Ba7Ta8O24 (Pm-3m), (111) surface by r2SCAN → surface energy σ 1.4 J m⁻²
HgTa$_2$PS$_2$ (P$\bar{6}$m2, #187) by r2SCAN → total magnetic moment per atom 0.0 μ_B/atom
STAS (Sr$_3$Al$_3$TaSi$_2$O$_{14}$) by r2SCAN+U, at the ground state's structure → estimated energy of the trivalent cerium 5d state below the bottom of the conduction band 0.99 eV
CaBeSi$_2$C$_3$ (P6$_3$/mmc, #194) by r2SCAN → atomic volume 11 A^3/atom
YCoSi(101) surface (Pnma, #62) by RPBE → RPBE molecular adsorption energy of N$_2$ -1.04 eV
MgAu$_2$SnO$_4$ (Pnnm, #58) by HSE06 → theoretical smallest direct band-gap energy E$_g$,dir 1.40 eV, theoretical energy gap including spin-orbit interaction 1.31 eV, density 9.29 g/cm3, energy relative to competing phases 30 meV atom⁻¹
NaCl-type zirconium monoarsenide(100) surface, slab: large by r2SCAN → hydrogen adsorption energy calculated with the r²SCAN functional 0.18 eV
Cs$_2$CuAlCl$_5$F (P$\bar{1}$, #2) by HSE06 → formation energy per atom -2.0 eV/atom
RbTaTeO$_6$ (P$\bar{3}$1c, #163), pair: Ta Te by a learned potential → ML-potential energy change for the most favourable interchange of two atoms (ML-relaxed cells, not DFT-relaxed) -0.80 eV, MLIP energy of the most stable alternative ordering relative to the crystal (smallest cells, or any cell if clearly below the crystal, relaxed with the MLIP but not DFT) -27 meV atom⁻¹
Sr$_2$MgTeO$_6$ (C2/m, #12) by a hybrid's calculation of manganese's light (HSE06 ΔSCF on r2SCAN+U's structure, scaled to measurement) → Mn²⁺ emission energy 2.06 eV
HfTaN$_3$ (R$\bar{3}$, #148) by r2SCAN → density 11.08 g/cm3, cohesive energy 7.25 eV/atom
BeAl$_2$SnN$_4$(011) surface (Pmc2$_1$, #26) by r2SCAN (remark: may be polar) → surface energy σ 2.3 J m⁻²
Ge$_3$SiO$_8$ (P2$_1$/c, #14) by r2SCAN → formation energy per atom -2.1 eV/atom
TlNdSe$_2$ (R$\bar{3}$m, #166) by HSE06+D3 → formation energy per atom -1.6 eV/atom
CaHfTa$_2$O$_8$ (P2, #3) by PBE0 → theoretical smallest direct band-gap energy E$_g$,dir 6.62 eV, density 7.92 g/cm3, energy relative to competing phases 33 meV atom⁻¹
Zr4GeSi (P4/mcc) by r2SCAN → formation energy per atom -0.8 eV/atom
Sr$_2$Ir$_6$TlGe$_2$Si$_2$As$_2$ (I4/mmm, #139) by r2SCAN (remark: with spin-orbit coupling) → energy relative to competing phases 80 meV atom⁻¹
MgIn10Se10S6 (R3m) by r2SCAN → formation energy per atom -0.8 eV/atom
lithium dimolybdate (Li$_2$Mo$_2$O$_7$) (P$\bar{1}$, #2), (10$\bar{1}$) slab by r2SCAN+U+rVV10 → surface energy σ 0.4 J m⁻²
Zr$_3$GeO$_7$ (C2/c, #15) by r2SCAN → formation energy per atom -3.3 eV/atom
Na$_2$MoO$_3$ (P$\bar{1}$, #2) by r2SCAN+U → shear modulus μ 60 GPa, elastic modulus 150 GPa
ZnTa2O6 (P321) by r2SCANh → total magnetic moment per atom 0.0 μ_B/atom
Y$_{11}$ThTa$_3$TcO$_{28}$ (P2, #3) by r2SCAN → lowest zone-centre optical mode frequency 39 1/cm, ω$_{max}$(Γ) without LO-TO splitting 885 1/cm
Ba$_4$Nb$_{14}$O$_{23}$ (Cmmm, #65) by r2SCAN → atomic volume 13 A^3/atom; vs lab value: volume = 13.10 Å³/atom (diffraction)
WIr$_4$Bi (I4/mmm, #139) by r2SCAN → shear modulus μ 67 GPa, elastic modulus 166 GPa
GdBi$_4$CrGe$_6$Te$_{15}$ (P3, #143) by r2SCAN+rVV10 (remark: the magnetic order is undecided) → maximum atomic magnetic moment μ$_{max}$ 7.04 μB, volume magnetization μ$_{0M}$ 0.14 T, energy of the lowest non-ferromagnetic order relative to the ferromagnetic state 0.0 meV per magnetic atom
Pr2Ti2O5S2 (I4/mmm) by HSE06 (remark: 4f levels left out) → theoretical bandgap 2.0 eV
Li7Ru6O18 (C2/m) by r2SCAN → atomic volume 11 A^3/atom
SrTi$_4$Zn (P$\bar{3}$m1, #164) by r2SCAN+rVV10 (remark: the magnetic order is undecided) → total magnetic moment per atom 0.0 μ_B/atom
InGa$_2$AsTe$_2$Se (Pmm2, #25) by r2SCAN+rVV10 → atomic volume 29 A^3/atom
MnCr$_{22}$VO$_{72}$ (Pm, #6) by r2SCAN+rVV10 → total magnetic moment per atom 0.0 μ_B/atom
Pb$_8$Ti$_{15}$TcO$_{39}$N (Cm, #8) by r2SCANh → theoretical bandgap 2.2 eV